compound & space group & system & functional & remark & result & lab value \\
\hline
LaBi2O4Br & P4/mmm & -0.8% uniaxial strain along [100] & HSE & - & calculated bandgap 2.07 eV & - \\
NbTaMo4 & Cmmm & +1.5% shear strain between [100] and [001] & r²SCAN & - & calculated bandgap 0.00 eV & - \\
HfPt2Ga & P6_3/mmc & (11-20)-plane biaxial strain: +1.5% & HISS & - & calculated bandgap 0.00 eV & - \\
BaCaCu & P4/nmm & - & GGA-PBEsol & - & electron-phonon resistivity at 300 K 46.6 μΩ cm & - \\
BaIr2Ni & R3m & - & MACE-MPA-0 (machine-learned potential) & - & average volume per atom 22.8 Å³/atom & - \\
Ag5Zn & Pmmm & - & GGA-PBEsol & - & lowest optical phonon frequency at Γ (imaginary shown as negative) 41.99 cm-1 & - \\
KLi5Bi2 & P3m1 & - & PBEsol+D3(BJ) & doubtful: the gap is so narrow that the bands may be crossed or inverted & calculated Eg^dir 0.151 eV & - \\
Ti4CN3 & Amm2 & - & SevenNet-l3i5 (machine-learned potential) & - & average volume per atom 10.2 Å³/atom & - \\
Co & R-3m & - & DFT-LDA & - & average volume per atom 10.0 Å³/atom & Co (Fm-3m): volume = 11.13 Å³/atom (291 K, diffraction) \\
In5AlN4As2 & P3m1 & - & GGA-PBEsol & - & E_form -0.02 eV atom⁻¹ & - \\
rhombohedral LaGaO3 & - & -3% strain along [0001], no Poisson relaxation & r²SCAN & - & ⟨dNN⟩ 2.053 Å; minimum first-shell distance around Ga 1.961 Å; longest Ga bond length in the first coordination shell 1.961 Å & - \\
NaZn2AlTe4 & I-42m & - & HSE & - & average electron effective mass 0.16 m_0 & - \\
ScNi4In & Cmmm & - & optB86b-vdW & - & near-Fermi-level density of states (DOS, window half-width ≈ 0.4 eV) 0.846 states/eV per atom & - \\
sphalerite-type CdTe & - & under uniaxial strain of +1.6% in the [110] direction & GGA-PBEsol & - & lowest optical phonon frequency at Γ (imaginary shown as negative) 139.5 cm-1 & - \\
CsLi2Bi & Pmmn & - & r²SCAN & - & E_form -0.62 eV atom⁻¹ & - \\
NbPt6Ga & P4/mmm & - & GGA-PBEsol & - & single-crystal elastic constant C33 350.9 GPa; single-crystal elastic constant C44 110.0 GPa; Poisson's ratio νH in the Hill approximation 0.335; speed of sound (longitudinal, polycrystalline) 4.589 km s⁻¹; transverse wave speed cT in a polycrystalline solid 2.285 km s⁻¹; Debye temperature (elastic) 308.8 K & - \\